Calculated properties

ordered Hf0.5Zr0.5O2 [I-4m2], -1.5% biaxial strain in the (001) plane by PET-MAD-S 1.6 (machine-learned potential) → energy relative to the unstrained cell 5.304 meV/atom, mean in-plane stress, positive in tension -3.971 GPa
TiSiC2 [P-4m2], -2% uniaxial strain along [001] by PBEsol → calculated smallest direct gap 0.314 eV
In4P2NSb [P3m1] by LDA → lowest optical phonon at the zone centre (negative if imaginary) 29.68 cm⁻¹
RePt3 [I4/mmm] by optB86b-vdW → energy of formation -0.05 eV per atom
Y2SSeH2 [P-3m1] by r2SCAN → static permittivity 15.2
ScRhIr2 [P4/mmm] by HSE06 → elastic Debye temperature 397.4 K
Mg2Si [Fm-3m], +1% biaxial strain in the (110) plane by PBEsol → volume 21.4 Å³ per atom [lab value: unstrained Mg2Si (Fm-3m): volume 21.34 Å³/atom (diffraction)]
Cd3MnSe4 [R3m] by HSE06 (remark: not the ground state) → lowest optical phonon at the zone centre (negative if imaginary) 29.60 cm⁻¹
Cs2H6GeO6 [R-3] by r2SCAN → mean electron mass 0.43 electron masses
CuGaSn [F-43m] by r2SCAN → electron-phonon coupling constant λ 0.534, electrons' mean free path at 300 K 10.76 nm
NbMo5 [Cmmm] by HSE06 (remark: doubtful: the k-mesh, or the interpolation on it, may be too coarse) → density of states within about 0.2 eV of the Fermi level 0.439 states/eV per atom
lithium metathiogermanate (Li2GeS3) [Imm2] by PET-OMAD-S (machine-learned potential) → volume 19.8 Å³ per atom
ordered Sc0.5Ga0.5N [R-3m] by SCAN → mean electron mass 0.39 electron masses
In2AlGaSe4 [P1] by r2SCAN → longitudinal speed of sound in a polycrystal 2.558 km/s, transverse speed of sound in a polycrystal 1.482 km/s, elastic Debye temperature 161.3 K
Ca2SnS3 [Immm] by optB86b-vdW (remark: doubtful: it includes the strain energy of another functional's geometry) → energy of formation -1.76 eV per atom
YZr2N3 [I4/mmm], +1% biaxial strain in the (001) plane by WC → density of states within about 0.2 eV of the Fermi level 0.274 states/eV per atom, energy relative to the unstrained cell 4.146 meV/atom, mean in-plane stress, positive in tension 4.973 GPa